First-principles data

compound, space group, case, functional, remark, result, expt.
monoclinic ordered Ta0.5Nb0.5N, "Pm, #6", -, r²SCAN, -, avg. distance from N to its 5 NNs 2.144 angstrom, -
tetragonal MgGeP2 (magnesium germanium phosphide), "I-42d, #122", "(110) slab, 4.1 Å film", rev-vdW-DF2, doubtful: it includes the strain energy of another functional's geometry, surface formation energy 0.77 J/m^2, -
trigonal Zn2CdS2Se(11-20) surface, "P3m1, #156", 3.9 Å film, PBEsol, -, EA 3.57 eV, -
GeC (germanium carbide), -, ultrathin sheet, HSE06, -, E_vac − E_VBM 5.27 eV, -
B2 iron monoaluminide(110) surface, -, 4.1 Å film, PBE, -, average DOS within approximately ±0.2 eV of the Fermi level 0.984 states/eV per atom; electron spin polarization in an energy window around EF -47.20 %; maximum site-projected spin moment 2.253 μB, -
orthorhombic silicon phosphide, "Cmc2_1, #36", "ultrathin sheet, 2 layers", HSE06, -, theoretical minimum vertical band gap 2.293 eV, bulk SiP (Cmc21): band gap 1.71 eV
Bi2Te3, R-3m, "sheet, 1 layer", HSE06@PBE, -, theoretical E_gap 1.50 eV, "Bi2Te3 (R-3m): band gap 0.1 eV (film, 2 layers, Scanning tunnelling spectroscopy)"
tetragonal Sn3SrBa2O9, "P4/mmm, #123", -, PBEsol, -, cell length a 4.105 angstrom; c lattice constant 12.31 angstrom, -
HfMoO5, Pmn21, -, PBE, doubtful: it includes the strain energy of another functional's geometry, formation enthalpy -2.55 eV atom⁻¹, -
Ti5Pd3Si8, Pm, -, WC, doubtful: it includes the strain energy of another functional's geometry, formation enthalpy -0.61 eV atom⁻¹, -
tetragonal ordered Cs0.5K0.5Cl0.5I0.5, "P4/mmm, #123", -, PET-OMAD-S (machine-learned potential), -, mean atomic volume 45.0 Å³ per atom, -
Mg3P2, Pn-3m, "(111) surface, 13.8 Å film", PBE, doubtful: it includes the strain energy of another functional's geometry, surface formation energy 0.39 J/m^2, -